GGA-PBEsol gives AuNdO$_2$ [R$\bar{3}$m, #166] a V/N of 14.6 Å³/atom. r²SCAN gives AuSbAs [P2$_1$3, #198] (under 2 GPa pressure) a reflectance at 589 nm of 58.90 %, a real refractive index (589 nm) of 3.838, an extinction coefficient at 589 nm of 3.734, a real refractive index (193 nm) of 1.185 and an extinction coefficient at 193 nm of 2.051. Experiment gives unstrained LaAlO3 (rhombohedral perovskite, R-3c) a band gap of 5.5 eV (single crystal, 300 K, VUV optical absorption). GGA-PBEsol predicts that lanthanum aluminate (LaAlO3) [R-3c, rhombohedral] (lattice parameters set to LaCrO3 values) has a calculated band gap of 4.03 eV. r2SCAN+D3(BJ) predicts that C$_4$H$_6$O$_2$Te$_2$ [P$\bar{1}$, #2] has a V/N of 13.1 Å³/atom. GGA-PBEsol gives YCuZnGe2 [I4mm] a ΔH$_f$ of -0.41 eV atom⁻¹. GGA-PBEsol gives MnTcF6 [Fm-3m] (spins alternating (111) planes) (remark: doubtful: a missing or small moment may come from starting with too little spin, or none) a density ρ of 3.496 g/cm3 and a nearest-neighbor distance averaged over all atoms of 1.949 Å. PBEsol+D3(BJ) gives C$_5$H$_{10}$CdN$_4$O$_4$S$_2$ [P2$_1$2$_1$2$_1$, #19] (under 4 GPa pressure) a V/N of 9.2 Å³/atom. rVV10 gives C$_8$H$_4$As$_2$ [P2$_1$/c, #14] a smallest first-neighbour distance of arsenic of 1.722 Å and a largest As–ligand distance in the first coordination shell of 1.722 Å. GGA-PBEsol gives ordered TaW$_{4.5}$Mo$_{0.5}$ [P$\bar{3}$m1, #164] (-1.6% equibiaxial strain in (11$\bar{2}$0)) an average DOS within approximately ±0.4 eV of the Fermi level of 0.399 states/eV per atom, an E(ε) − E(0) of 13.76 meV/atom and an avg. in-plane stress (+ = tension) of -8.946 GPa. GGA-PBEsol predicts that AgSeO3 [C2/m] has a calculated band gap of 0.00 eV. BEEF-vdW gives InSc$_2$Al$_4$N$_7$ [R3m, #160] a calculated band gap of 1.67 eV. HSE gives SnMgSe$_2$ [Pmmn, #59] a calculated band gap of 1.33 eV. GGA-PBEsol predicts that Sc$_3$Ir$_2$Zn [P4/mmm, #123] has a calculated band gap of 0.00 eV. GGA-PBEsol predicts that LaInTeSe [Pm] has a ΔH$_f$ of -1.23 eV atom⁻¹. r²SCAN predicts that PbGe$_2$Si$_5$ [Pmm2, #25] (under 2 GPa pressure) has a lattice parameter a of 3.965 Å, a b-axis length of 3.970 Å, a c lattice constant of 11.30 Å, a density ρ of 4.601 g/cm3, a nearest-neighbor distance averaged over all atoms of 2.408 Å and a smallest first-neighbour distance of germanium of 2.394 Å. r²SCAN gives V11Cu [Immm] a density ρ of 6.587 g/cm3, a nearest-neighbor distance averaged over all atoms of 2.498 Å, a lattice parameter a of 4.317 Å, a b-axis length of 5.945 Å, a c lattice constant of 12.26 Å and a ⟨d$_{NN}$⟩ (Cu site, 8-fold coordination) of 2.618 Å. GGA-PBEsol predicts that ZnInPSe [R3m, #160] (remark: without LO-TO splitting) has a top zone-centre optical mode of 329 cm^-1. In experiments on Cr2O3 (R-3c), the band gap is 3.3 eV (crystalline). HSE gives Cr2O3 [Immm] (spins 120° spiral) a calculated band gap of 3.63 eV. GGA-PBEsol gives Fe3Pt4In [Pmmm] (on the lattice of Fe3Pt4Al) a nearest-neighbor distance averaged over all atoms of 2.597 Å and a ⟨d$_{NN}$⟩ (In site, 12-fold coordination) of 2.738 Å. HSE12s predicts that SrIn [P6$_3$/mmc, #194] has a Hill shear modulus of 13.42 GPa, a VRH Young's modulus of 33.23 GPa, a ΔE (vs. R$\bar{3}$m phase) of 36.17 meV/atom, a ν$_{VRH}$ of 0.238, a longitudinal sound speed in the polycrystalline material of 3.130 km s⁻¹ and a polycrystalline shear wave velocity of 1.835 km s⁻¹. CHGNet 0.3.0 (machine-learned potential) predicts that Cs2IrF6 [Fm-3m] (+3% biaxial strain in the (111) plane) has an E(ε) − E(0) of 1.745 meV/atom and an avg. in-plane stress (+ = tension) of 0.405 GPa. mBEEF gives VO$_2$ [Cmcm, #63] a largest local magnetic moment (spin contribution) of 1.831 μB. r²SCAN gives MnGa$_4$ [Im$\bar{3}$m, #229] (+1% equibiaxial strain in (110)) (remark: not the ground state) a V/N of 17.3 Å³/atom. DFT-LDA predicts that manganese dihydride [No. 139] (remark: not the ground state) has a largest local magnetic moment (spin contribution) of 2.419 μB.